r2SCAN+U gives Cu₂SrO₃ [Cmmm] a theoretical direct band gap of 1.97 eV and a theoretical band gap with SOC of 1.53 eV.

r²SCAN gives Y3Bi2Te [Immm] a theoretical band gap of 0.0 eV.

r²SCAN predicts that GaFe₄Mn(103̄) surface [P1̄] has a surface energy per unit area of 2.0 J/m².

r2SCAN with independent particles and HSE06's gap, where absorption reaches 1 per μm predicts that GaScO₃ [P6₃cm] (remark: by direct transitions alone, 0.23 eV above the indirect gap) has a photon energy at which the absorption coefficient reaches 1 μm⁻¹ of 5.22 eV.

HSE predicts that Ba2NdSbO6 [R-3] has a ρ of 6.73 g/cm3 and a decomposition energy (negative if stable) of -67 meV atom⁻¹.

r²SCAN predicts that wurtsalt ZnZrN2 [P3m1] has a K0 of 193 GPa.

r²SCAN gives TaBaO₃ [Pm3̄m] a transparency bandwidth above the lowest plasmon energy of 0.06 eV, a photon-energy span of the hyperbolic band of 0.00 eV, a chroma C* of 49, a CIELAB lightness of 53, an a* (CIE 1976 L*a*b*) of 4 and a CIELAB b* of 49.

r²SCAN predicts that BeAg₂GeO₄ [I4̄] has a magnetic moment per atom of 0.0 μB/atom.

MPB, on r2SCAN with the gap of HSE06 predicts that Ti₃Sr₄O₁₀ [I4/mmm] has a min. wavelength for anomalous dispersion (negative β2) in a waveguide of 693 nm.

r²SCAN gives the (010) surface of MgAl2O4 [P21/m] a surface energy per unit area of 1.1 J/m². Experimentally, MgAl2O4 (spinel, Fd-3m) has a mean surface energy of 1.8 J/m² (surface enthalpy, average over faces, derived indirectly, oxide melt solution calorimetry).

r²SCAN predicts that TaMgN₂ [I4₁/amd] has a magnetic moment per atom of 0.0 μB/atom.

r²SCAN predicts that Ca₄K₂Si₈O₂₁ [P1̄] has a modulus of elasticity in shear of 41 GPa and an elastic modulus (E) of 104 GPa.

r2SCAN's bands with HSE06's correction to the gap (with spin-orbit coupling) gives zincblende MgTe (temperature: 600, carriers: electrons, doping: 19) a theoretical band gap with SOC of 3.02 eV. In the lab, MgTe (zincblende, F-43m) shows a band gap of 3.4 eV (direct, low temperature).

r2SCAN+U with independent particles and r2SCAN+U's gap, at long wavelengths predicts that V₂FeO₆ [C2/m] has a static birefringence Δn (IPA) of 0.272 and a long-wavelength refractive index (IPA) of 2.52.

r²SCAN predicts that Au₄Pd₂Sr(112) surface [I4/mmm] has a work function φ of 4.2 eV.

r2SCAN+rVV10 gives the (11-1) surface of BeP2 [C2/c] a surface energy per unit area of 1.1 J/m².

r2SCAN+U gives V₂Zn₂CuO₈ [P1̄] a magnetic moment per atom of 0.0 μB/atom.

r²SCAN predicts that the (101) surface of tetragonal Mn2B [I4/mcm] has a surface energy per unit area of 2.4 J/m².

r²SCAN predicts that Al₂ScYC₂O₂(011̄2) surface [R3̄m] has an ionization potential of 3.6 eV.

r2SCAN with the coupling to phonons gives Nb₃Ba₄O₁₀ [I4/mmm] an electronic heat capacity coefficient calculated with r2SCAN, after any correction for spin-orbit interaction of 12.31 mJ/(mol K²).

G0W0 from r2SCAN predicts that NiZrB₄ [Cmmm] has an excited-electron lifetime at 2 eV from one-shot GW of 8.3 fs, a G0W0 electron inelastic scattering length at 2 eV of 4.1 nm, a G0W0 electron inelastic scattering length at 5 eV of 1.2 nm, a G0W0 quasiparticle lifetime of holes 2 eV below the Fermi level of 4.4 fs and a hole λ_inel (2 eV, G₀W₀) of 1.0 nm.

Boltzmann equation in r2SCAN gives TmOF [P21/c] a wave-like tunneling fraction of the lattice thermal conductivity at 300 K from the Boltzmann transport equation with r2SCAN of 3.43 %, a κL,max/κL,min at 300 K (r2SCAN, BTE) of 1.65, a minimum over directions of the lattice thermal conductivity κl at 300 K from r2SCAN Boltzmann transport of 6.17 W m⁻¹ K⁻¹, a mean ratio of phonon line width to phonon frequency at 300 K (DFT-BTE, r2SCAN) of 1.80 % and an average lattice thermal conductivity at 300 K (r2SCAN) of 8.2 W m⁻¹ K⁻¹.

r2SCAN with the coupling to phonons gives CuCa₃Sr [P2₁/m] a Sommerfeld constant γ from r2SCAN of 12.55 mJ/(mol K²).

r²SCAN predicts that GaZn₂CuS₄ [I4̄2m] has a volume per atom of 19 Å^3/atom. Experimentally, it has a volume of 19.03 Å³/atom (299 K, diffraction).